## intermetallic RhAu$_2$Zn$_3$ (P4/mmm, #123)
PET-OMat-S (machine-learned potential) results
volume: 15.4 Å³ per atom

## zirconium titanium nitride Zr$_3$TiN (Pm-3m, #221)
SevenNet-l3i5 (machine-learned potential) results
volume: 18.7 Å³ per atom

## magnesium tantalum niobium nitride Mg$_4$TaNbN$_6$ (Cm, #8), biaxially strained by +1.6% in the (100) plane
PBEsol results
volume: 13.3 Å³ per atom

## ZrNbCN (P4/mmm, #123)
BEEF-vdW results
volume: 11.8 Å³ per atom

## γ-TiCu (P4/nmm), +1.5% biaxial strain in the (110) plane
EAM (force field) results
volume: 15.1 Å³ per atom
measured: unstrained TiCu (P4/nmm): volume 14.22 Å³/atom (diffraction)

## MgCdZn5Te7 (R3m)
r²SCAN+D3(BJ) results
volume: 29.6 Å³ per atom

## 15R-SiC (R3m), at 5 GPa
r2SCAN results
volume: 10.1 Å³ per atom
measured: SiC (P3m1) at ambient pressure: volume 10.34 Å³/atom (diffraction)

## PtCoO2 (R-3m), +1.2% biaxial strain in the (0001) plane
PBEsol results
volume: 10.3 Å³ per atom

## Ba$_2$SH$_2$ (P-3m1, #164), at p = 6 GPa
SevenNet-0 (machine-learned potential) results
volume: 22.6 Å³ per atom

## BaSrCd$_2$O$_2$S$_2$ (P3m1, #156)
PBEsol results
volume: 22.0 Å³ per atom

## intermetallic CaLaZn (I4mm, #107)
WC results
volume: 28.4 Å³ per atom

## Be$_2$Cd$_3$STe$_4$ (Imm2, #44)
r2SCAN results
volume: 27.5 Å³ per atom